Pb$_{2}$Cd$_{2}$Sn$_{4}$TeS$_{7}$ (space group Cm)
functional: PET-OMat-S (machine-learned potential)
polycrystalline shear wave velocity: 1.443 km s⁻¹
Debye temperature from elastic constants: 159.8 K

(11$\bar{2}$0)-oriented Hf$_{2}$ZrNbN$_{4}$ surface (space group P$\bar{6}$m2), 7.7 Å thick film
functional: HISS
electronic density of states near the Fermi level (within about 0.2 eV): 0.244 states/eV per atom

L12-ordered CoPt$_{3}$
functional: optB88-vdW
total magnetic moment per atom: 0.70 Bohr magnetons per atom
expt.: saturation moment per atom = 0.61 μB

RhAl$_{6}$Ge$_{2}$ (space group P31m), $\mathrm{V_{Al}}^{0}$ center (11-fold site), 54 atoms per supercell
functional: r2SCAN
average outward breathing displacement of the defect's nearest neighbours: -0.018 Å
max. displacement of host atoms: 0.270 Å

InGaP$_{2}$ (space group P$\bar{4}$m2)
functional: r2SCAN
unit-cell parameter a: 4.003 Å
c lattice constant: 22.87 Å

Gd$_{3}$GaO (space group Pm$\bar{3}$m)
functional: PBEsol
unit-cell parameter a: 4.700 Å
crystal density: 8.916 g/cm3
mean NN distance: 2.545 Å
average bond length from Gd to its 2 closest atoms: 2.350 Å

Ca3YHf2As6 (space group C2/m), (010) surface, 5.9 Å film
functional: r²SCAN+SOC
E$_{vac}$ − E$_{F}$: 4.45 eV

Ti$_{2}$TaWCo$_{8}$Ni$_{4}$ (space group Fmm2)
functional: PET-OMat-S (machine-learned potential)
polycrystalline shear wave velocity: 3.343 km s⁻¹
Debye temperature from elastic constants: 487.8 K

Sr4SnS5 (space group I4/m)
functional: SCAN
median energy of optical transitions: 4.966 eV

TiAu$_{4}$Zn$_{3}$ (space group P4/mmm)
functional: optB86b-vdW
electronic density of states near the Fermi level (within about 0.4 eV): 0.512 states/eV per atom

Li$_{5}$IrO$_{4}$ (space group C2/m)
functional: r2SCAN
electronic density of states near the Fermi level (within about 0.4 eV): 0.166 states/eV per atom
spin polarization near the Fermi level: -94.90 %
maximum atom-resolved spin moment: 1.379 μB

Hf$_{3}$GeN$_{2}$ (space group P6$_{3}$/mmc)
functional: MACE-MPA-0 (machine-learned potential)
shear modulus (VRH average): 91.46 GPa
E$_{VRH}$: 237.0 GPa
elastic stiffness coefficient c$_{11}$: 301.6 GPa
elastic stiffness coefficient c$_{12}$: 132.3 GPa
elastic stiffness coefficient c$_{13}$: 150.0 GPa
elastic stiffness coefficient c$_{33}$: 274.1 GPa

Ti$_{2}$TaBi, film, in (110) orientation,, thickness of about 12 Å, with substitution of the outermost Bi by As
functional: r2SCAN
electronic density of states near the Fermi level (within about 0.2 eV): 0.785 states/eV per atom

Zn₃Cd₂SeSTe₃ (space group No. 8)
functional: PBEsol
alloy formation enthalpy from the R3m parent compounds Cd$_{2}$Zn$_{3}$S$_{2}$Te$_{3}$ and Cd$_{2}$Zn$_{3}$Se$_{2}$Te$_{3}$: -0.296 meV/atom

ordered Rb₀.₂K₀.₈F (space group C2/m)
functional: r²SCAN+D4
calculated min. direct gap: 6.827 eV

ScTeS (space group Cmcm), $\mathrm{Cl_{Te}}$ center, 1 out of 12
functional: r2SCAN
electronic density of states near the Fermi level (within about 0.4 eV): 0.279 states/eV per atom